| formula | symmetry | system | theory | result | experiment |
|---|---|---|---|---|---|
| (0 1 0)-oriented monoclinic ZnCdSe2 surface | Cm | thickness t = 8.3 Å | PBE0@PBE | computed band gap 3.34 eV | bulk ZnCdSe2 (alloy, F-43m): band gap 2.1 eV (experimental value quoted from Adachi's 2009 compilation) |
| hexagonal AlHf4N3 | P63/mmc | - | PBE | DOS near EF (about ±0.4 eV) 0.243 states/eV per atom | - |